Experiment gives CuLaOSe (P4/nmm) a = 4.067, c = 8.801 Å. Within r2SCAN, tetragonal CuLaOSe [#129] is found to have a lattice constant a of 4.054 Å, a lattice constant c of 8.814 Å, a density of 6.817 g/cm³, a mean distance to the nearest neighbour of 2.440 Å and a shortest distance between two atoms of 2.374 Å.

Within PBEsol, a substitutional Co impurity at the Ni site in NiAs-type NiTe [#194] (1-in-16 doping, with +0.5% equibiaxial strain parallel to (0001)) is found to have a lattice constant a of 3.993 Å, a lattice constant c of 5.153 Å, a mean distance from the doped site to its 8 nearest neighbours of 2.606 Å and a change in volume per atom of -0.156 %.

A substitutional Ge impurity at the Al site in rhombohedral AlGa2In2Sb5 [#160] (substituted fraction x = 1/4) was studied in r2SCAN, where its lattice constant a equals 4.486 Å, its lattice constant c equals 54.57 Å, its mean distance from the doped site to its 4 nearest neighbours equals 2.744 Å and its change in volume per atom equals 0.551 %.

trigonal MgHgS2 [#156] was studied in PBEsol, where its lattice constant a equals 4.099 Å and its lattice constant c equals 6.599 Å.

Within PBE, monoclinic TiGe2O6 [#5] is found to have a lattice constant a of 9.664 Å, a lattice constant b of 5.107 Å, a lattice constant c of 5.876 Å, a density of 3.312 g/cm³, a mean distance to the nearest neighbour of 1.767 Å and a β of the conventional cell of 91.53 °.

monoclinic ZnMg5O6 [#8] was studied in PBEsol, where its lattice constant a equals 10.38 Å, its lattice constant b equals 3.488 Å and its lattice constant c equals 7.363 Å.

Within PBEsol, triclinic In3As2Sb [#1] is found to have a lattice constant a of 4.402 Å, a lattice constant b of 7.656 Å and a lattice constant c of 11.65 Å.

Within r2SCAN, hexagonal SnNaSb [#186] is found to have a lattice constant a of 4.319 Å and a lattice constant c of 11.82 Å.

Within r2SCAN, S substituting for P (4-fold site) in InBP2 [R3m] (1 in 14) is found to have a lattice constant a of 3.628 Å, a lattice constant c of 19.01 Å, a mean distance from the doped site to its nearest neighbour of 1.919 Å and a change in volume per atom of -1.113 %.

Within r²SCAN+D3(BJ), monoclinic ZrHfS2Se2 [#8] is found to have a lattice constant a of 13.64 Å, a lattice constant b of 3.705 Å, a lattice constant c of 6.415 Å, a density of 5.705 g/cm³, a mean distance to the nearest neighbour of 2.581 Å and a β of the conventional cell of 118.0 °.

Within PBEsol, a substitutional Bi impurity at the Hg site in trigonal ZnHgCdTe3 [#156] (at a (0001) biaxial strain of -2.4% (ordered structure's axes), site fraction 1/4) is found to have a lattice constant a of 4.386 Å, a lattice constant c of 11.61 Å, a mean distance from the doped site to its 4 nearest neighbours of 3.012 Å and a change in volume per atom of 3.351 %.

Experimentally, HfB2 (P6/mmm) has a = 3.14, c = 3.48 Å (powder). AlB2-type HfB2 was studied in PBEsol, where its lattice constant a equals 3.127 Å and its lattice constant c equals 3.450 Å.

Within rev-vdW-DF2, monoclinic SnGeBi4Te8 [#12] is found to have a lattice constant a of 27.82 Å, a lattice constant b of 4.402 Å, a lattice constant c of 7.641 Å, a density of 7.301 g/cm³, a mean distance to the nearest neighbour of 3.067 Å and a β of the conventional cell of 95.39 °.

Measurements on HfN (Fm-3m) find a = 4.526 Å (cubic). Within r2SCAN, rock-salt HfN (remark: doubtful: two programs disagree under PBEsol) is found to have a lattice constant a of 4.511 Å and a mean distance to the nearest neighbour of 2.256 Å.

monoclinic VTi2HfO8 [#10] was studied in PBEsol, where its lattice constant a equals 4.617 Å, its lattice constant b equals 3.003 Å and its lattice constant c equals 9.251 Å.

Al3B4N6P [Imm2] was studied in PBE, where its lattice constant a equals 2.764 Å, its lattice constant b equals 2.872 Å and its lattice constant c equals 30.33 Å.

Ba3TiO5 [I4/mcm] was studied in PBE, where its lattice constant a equals 7.424 Å, its lattice constant c equals 11.98 Å, its density equals 5.430 g/cm³, its mean distance to the nearest neighbour equals 2.245 Å and its mean distance from Ti to its 4 nearest neighbours equals 1.827 Å.

Within r2SCAN, orthorhombic SnHfS4 [#74] is found to have a lattice constant a of 7.295 Å, a lattice constant b of 7.346 Å, a lattice constant c of 10.51 Å, a density of 5.019 g/cm³, a mean distance to the nearest neighbour of 2.550 Å and a shortest distance between two atoms of 2.541 Å.

Within r2SCAN, a substitutional As impurity at the Si site (next to 2 Si, 4 Ti and 2 Zr) in orthorhombic Ti3ZrSi8 [#38] (substituted fraction x = 1/24) is found to have a lattice constant a of 7.171 Å, a lattice constant b of 3.574 Å, a lattice constant c of 14.00 Å, a mean distance from the doped site to its 8 nearest neighbours of 2.655 Å and a change in volume per atom of 0.592 %.

hexagonal SnMgN2 [#187] was studied in PBEsol, where its lattice constant a equals 3.700 Å and its lattice constant c equals 4.359 Å.

rhombohedral GeSb2Se2Te2 [#160] was studied in rev-vdW-DF2, where its lattice constant a equals 4.146 Å, its lattice constant c equals 40.17 Å, its density equals 6.075 g/cm³, its mean distance to the nearest neighbour equals 2.883 Å and its mean spacing of the layers equals 13.39 Å.

Within r2SCAN, a substitutional Si impurity at the As site (8-fold site) in tetragonal Zn4RbAs3 [#123] (substituted fraction x = 1/12) is found to have a lattice constant a of 4.123 Å, a lattice constant c of 10.46 Å, a mean distance from the doped site to its 8 nearest neighbours of 2.546 Å and a change in volume per atom of -1.076 %.

Within PBEsol, a substitutional B impurity at the Ge site in cubic Si4Ge3C [#215] (substituted fraction x = 1/12) is found to have a lattice constant a of 5.188 Å, a mean distance from the doped site to its 4 nearest neighbours of 2.031 Å and a change in volume per atom of -3.451 %.

A substitutional C impurity at the N site (site 3 of 8) in monoclinic SnGeSi4N8 [#6] (substituted fraction x = 1/16) was studied in PBE, where its lattice constant a equals 7.892 Å, its lattice constant b equals 3.057 Å, its lattice constant c equals 7.962 Å, its mean distance from the doped site to its 3 nearest neighbours equals 1.845 Å and its change in volume per atom equals 1.676 %.

Within rev-vdW-DF2, rhombohedral ZnSnTeSe [#160] is found to have a lattice constant a of 4.204 Å, a lattice constant c of 44.34 Å, a density of 5.736 g/cm³, a mean distance to the nearest neighbour of 2.722 Å and a mean spacing of the layers of 14.78 Å.

A substitutional Cu impurity at the Zn site (site 2 of 3) in trigonal Zn3CdO4 [#156] (substituted fraction x = 1/12) was studied in PBEsol, where its lattice constant a equals 3.290 Å, its lattice constant c equals 10.86 Å, its mean distance from the doped site to its 4 nearest neighbours equals 1.982 Å and its change in volume per atom equals -0.262 %.

orthorhombic GaNi2Sb [#31] was studied in PBEsol, where its lattice constant a equals 3.632 Å, its lattice constant b equals 5.541 Å, its lattice constant c equals 5.866 Å, its density equals 8.689 g/cm³, its mean distance to the nearest neighbour equals 2.419 Å and its shortest distance between two atoms equals 2.381 Å.

A two-dimensional structure of WNbTe4 (with +3% equibiaxial strain applied in the sheet plane) was studied in PBE, where its lattice constant a equals 3.713 Å, its lattice constant b equals 6.434 Å and its height between the outermost atoms equals 3.710 Å.

Within r2SCAN, a substitutional O impurity at the P site (site 3 of 3) in monoclinic Nb3TaAsP3 [#8] (substituted fraction x = 1/9) is found to have a lattice constant a of 11.93 Å, a lattice constant b of 3.310 Å, a lattice constant c of 6.723 Å, a mean distance from the doped site to its 6 nearest neighbours of 2.441 Å and a change in volume per atom of -2.296 %.

Within PBEsol, a substitutional In impurity at the Ca site in hexagonal HgCaOS [#186] (at a (0001) biaxial strain of +1.6% (ordered structure's axes), site fraction 1/8) is found to have a lattice constant a of 3.895 Å, a lattice constant c of 12.02 Å, a mean distance from the doped site to its 3 nearest neighbours of 2.215 Å and a change in volume per atom of 0.143 %.

trigonal GaInN2 [#156] was studied in LDA, where its lattice constant a equals 3.324 Å and its lattice constant c equals 16.38 Å.

Within PBEsol, a substitutional B impurity at the C site in Nb2CSn MAX phase (substituted fraction x = 1/8) is found to have a lattice constant a of 3.233 Å, a lattice constant c of 13.77 Å, a mean distance from the doped site to its 6 nearest neighbours of 2.227 Å and a change in volume per atom of 0.295 %.